DFT results

Formula	Space group	System	Theory	Remark	Volume [Å³ per atom]	experiment
AlVNb6	No. 65	-	r2SCAN+SOC	-	17	-
Al3AgTi2	No. 65	-	EAM (force field)	doubtful: it relaxed to a cell whose proportions differ from the given one's by over 8%	17	-
InGeGaTe3	C2	-	r²SCAN	-	27	-
Ta2PdS4Se2	No. 12	-	SCAN+rVV10	-	20	-
AlIn3P3As	No. 25	-	HSE06	-	25	-
Ti2InN	R3m	-	r²SCAN	-	14	-
GeSi11	No. 156	-	PET-MAD-S 1.6 (machine-learned potential)	-	20	-
Ca2MgBiAs	Cmc21	-	r²SCAN	-	28	-
B2 RuTi	No. 221	-	revTPSS	-	14	volume 14.47 Å³/atom (diffraction)
PtNiTa6	No. 200	-	r²SCAN	-	17	-
Ag2LiSbTe4	I-42m	-	HSE06	-	33	-
AlIn5P4Sb2	No. 156	+1.5% uniaxial strain along [1-100]	PBEsol	-	28	-